Computed values

compound & symmetry & case & experimental value & method & remark & result \\
\hline
Rb2PoI6 & I4/m & - & - & DFT-r2SCAN & - & theoretical smallest direct gap 2.229 eV \\
rutile GeO2 & P42/mnm & +1% uniaxial strain along [001] & unstrained GeO2 (rutile, P42/mnm): band gap 4.68 eV & GW (G0W0 from HSE06) & - & theoretical smallest direct gap 4.621 eV \\
CsZnSbCl6 & P312 & - & - & DFT-HSE06 & - & theoretical smallest direct gap 4.324 eV \\
palmierite-type Ba$_3$V$_2$O$_8$ & - & - & band gap 3.57 eV (powder, UV-vis diffuse reflectance) & DFT-HSE06 & - & theoretical smallest direct gap 5.552 eV \\
BAl$_4$As$_4$Sb & I-4m2, #119 & - & - & DFT-r2SCAN & - & theoretical smallest direct gap 0.643 eV \\
ordered GaAs$_{0.8}$Sb$_{0.2}$ & R3m, #160 & at 3 GPa & - & PBE0 & - & theoretical smallest direct gap 1.323 eV \\
Sr$_2$RuH$_6$ & Fm-3m, #225 & +1% (001) biaxial strain & - & DFT-HSE06 & - & theoretical smallest direct gap 3.680 eV \\
Ag$_2$CuGaF$_6$ & C2/m, #12 & - & - & DFT-HSE06 & - & theoretical smallest direct gap 2.839 eV \\
MgZnSSe & Pmm2, #25 & - & - & AK13 & - & theoretical smallest direct gap 3.773 eV \\
monoclinic ZrO$_2$ & - & -1.2% axial strain in the [010] direction & unstrained ZrO2 (monoclinic, P21/c): smallest direct gap 5.3 eV (electron energy loss spectroscopy) & evGW0@r2SCAN & - & theoretical smallest direct gap 5.564 eV \\
YPtSb & F-43m & -2.25% uniaxial strain along [111] & unstrained YPtSb (F-43m): band gap 0.16 eV (high-temperature resistivity) & DFT (LDA) & doubtful: the gap is so narrow that the bands may be crossed or inverted & theoretical smallest direct gap 0.133 eV \\
CaCd$_2$Ga$_2$N$_4$ & Cm, #8 & - & - & vdW-DF-cx+U & - & theoretical smallest direct gap 0.231 eV \\
CaZn$_2$WO$_6$ & R3, #146 & - & - & DD-r2SCANH & - & theoretical smallest direct gap 5.339 eV \\
TiGeO4 & I-4m2 & +2.4% biaxial strain in the (001) plane, other dimensions held & - & DFT-PBEsol & - & theoretical smallest direct gap 2.521 eV \\
PtO$_2$ & P6$_3$mc, #186 & - & - & GW (G0W0 from r2SCAN) & - & theoretical smallest direct gap 3.340 eV \\
Sr$_2$ZnTe$_2$F$_2$ & P-4m2, #115 & +1.2% (100) biaxial strain & - & DFT-PBEsol & - & theoretical smallest direct gap 1.630 eV \\
MgZnHg$_2$SeTe$_3$ & Pmm2, #25 & - & - & rev-vdW-DF2 & doubtful: the gap is so narrow that the bands may be crossed or inverted & theoretical smallest direct gap 0.053 eV \\
K$_2$SF$_4$Cl$_2$ & I4/m, #87 & - & - & evGW0@r2SCAN & - & theoretical smallest direct gap 4.868 eV \\
Pb$_5$CdSe$_3$Te$_3$ & P3m1, #156 & - & - & DFT-r2SCAN & - & theoretical smallest direct gap 0.995 eV \\
AgCuAl$_2$S$_4$ & I-42m, #121 & - & - & HISS & - & theoretical smallest direct gap 3.263 eV; directional harmonic mean hole mass ⟨1/m$_h$*⟩⁻¹ 0.665 m₀; Hill shear modulus 30.03 GPa; isotropic Young's modulus in the Voigt–Reuss–Hill (VRH) scheme 79.96 GPa; elastic constant C$_{11}$ 106.2 GPa; elastic constant C$_{12}$ 72.13 GPa \\
Ga$_2$In$_2$TeS$_3$Se$_2$ & P1, #1 & - & - & GW (G0W0 from r2SCAN) & - & theoretical smallest direct gap 2.376 eV \\
Ga$_7$As$_4$Sb$_3$ & R3m, #160 & using the Al$_7$As$_4$Sb$_3$ cell parameters & - & HISS+SOC & doubtful: the gap is so narrow that the bands may be crossed or inverted & theoretical smallest direct gap 0.093 eV \\
Na₄K₃RbS₄ & I4mm & [100]–[001] shear strain: +5.4% & - & DFT-PBEsol & - & theoretical smallest direct gap 2.464 eV \\
K2NiF4-type Rb$_2$ZnF$_4$ & I4/mmm, #139 & - & - & DFT-HSE06 & - & theoretical smallest direct gap 7.798 eV \\